Simulation summary

GGA-PBEsol predicts that AlTi2C MAX phase (P63/mmc) has an average volume per atom of 14 Å³ per atom.
r²SCAN0 gives orthorhombic K3SbS4 an average volume per atom of 29 Å³ per atom. As measured, it has a volume of 29.12 Å³/atom (diffraction).
GGA-PBE gives hexagonal perovskite MgBa3Sb2O9 an average volume per atom of 15 Å³ per atom. Measurements on MgBa3Sb2O9 (P63/mmc) find a volume of 14.21 Å³/atom (diffraction).
SCAN predicts that hexagonal Pd2Ge has an average volume per atom of 15 Å³ per atom.
r²SCANh gives rocksalt TmTe (Fm-3m) (valence configuration includes 4f) an average volume per atom of 32 Å³ per atom. Experiment gives TmTe (Fm-3m) a volume of 31.95 Å³/atom (diffraction).
PET-OMat (a learned potential that was trained on PBE), at its own relaxed structure and not DFT's gives ZrPd (Cmcm) an average volume per atom of 19 Å³ per atom.
AM05 predicts that cubic BaTiO3 (Pm-3m) has an average volume per atom of 13 Å³ per atom. Experiment gives it a volume of 12.86 Å³/atom (diffraction).
vdW-DF2 gives CuAl2-type Mn2B an average volume per atom of 9 Å³ per atom. In the lab, it shows a volume of 9.29 Å³/atom (diffraction).